First-principles data

DFT-PBEsol gives Sr2NiO3Cl in P4/nmm a cell volume per atom of 15 Å3/atom.
Stillinger-Weber (force field) gives 4H-ZnS in P63mc a cell volume per atom of 20 Å3/atom. In the lab, it shows a volume of 19.81 Å³/atom (4-layer polytype, diffraction).